Calculated properties

Within r²SCAN, SnScAuS$_{3}$ (Pnma) is found to have a volume per atom of 22 Å³/atom.
InPd$_{3}$Mg$_{4}$ (P4/mmm) was studied in r²SCAN, where its volume per atom equals 17 Å³/atom.
ZrNaRb$_{2}$Cl$_{6}$ (Fm$\bar{3}$m) was studied in r2SCAN+rVV10, where its volume per atom equals 28 Å³/atom.
Measurements on MgPd (Pm-3m) find a volume of 15.19 Å³/atom (diffraction). Within r²SCAN, MgPd (P4/mmm) is found to have a volume per atom of 16 Å³/atom.
Within r2SCAN+rVV10, Tl$_{5}$AsTe (P2$_{1}$/m) is found to have a volume per atom of 32 Å³/atom.
Within r2SCAN+rVV10, V$_{3}$P$_{4}$S$_{12}$ (C2) is found to have a volume per atom of 20 Å³/atom.
NiFeTa$_{2}$ (Amm2) was studied in r²SCAN, where its volume per atom equals 14 Å³/atom.
Within r²SCAN, CaHgP2O7 (P-1) is found to have a volume per atom of 12 Å³/atom.
Within r²SCAN, CuRh$_{2}$Cr (P4/mmm) is found to have a volume per atom of 13 Å³/atom.
Within r²SCAN, KMnN2 (Cmce) is found to have a volume per atom of 16 Å³/atom.
Within r²SCAN, pyrochlore Ce$_{2}$La$_{2}$O$_{7}$ is found to have a volume per atom of 16 Å³/atom.
TlBaZnBr5 (C2/c) was studied in r2SCAN+rVV10, where its volume per atom equals 38 Å³/atom.
Within r2SCAN+rVV10, Th$_{4}$PSe$_{2}$S (P2/m) is found to have a volume per atom of 25 Å³/atom.
Within r²SCAN, Mg16Al12S (R3m) is found to have a volume per atom of 20 Å³/atom.
Within r²SCAN, YZrSn (P4/nmm) is found to have a volume per atom of 26 Å³/atom.
BaCa3Rh (Pm-3m) was studied in r²SCAN, where its volume per atom equals 37 Å³/atom.
In experiments on C6H4Cl2CuN2 (P21/c), the volume is 13.65 Å³/atom (298 K, diffraction). Within r2SCAN+rVV10, C$_{6}$H$_{4}$Cl$_{2}$CuN$_{2}$ (P2$_{1}$/c) is found to have a volume per atom of 13 Å³/atom.
NaRhC$_{2}$O$_{6}$ (R$\bar{3}$) was studied in r²SCAN, where its volume per atom equals 10 Å³/atom.
Within r²SCAN, CdCu$_{2}$SiSe$_{3}$S (Cm) is found to have a volume per atom of 22 Å³/atom.
Within r²SCAN, Cu$_{2}$Si (Cmmm) is found to have a volume per atom of 12 Å³/atom.
Sn$_{2}$Mg$_{2}$Ba (P4/nmm) was studied in r²SCAN, where its volume per atom equals 29 Å³/atom.
Within r²SCAN, Sn$_{7}$Ag$_{4}$Ca$_{3}$ (C2/m) is found to have a volume per atom of 25 Å³/atom.
Cu$_{3}$Nb$_{3}$C (Fd$\bar{3}$m) was studied in r²SCAN, where its volume per atom equals 14 Å³/atom.
Within r²SCAN, MgNa$_{4}$H$_{6}$ (Cc) is found to have a volume per atom of 14 Å³/atom.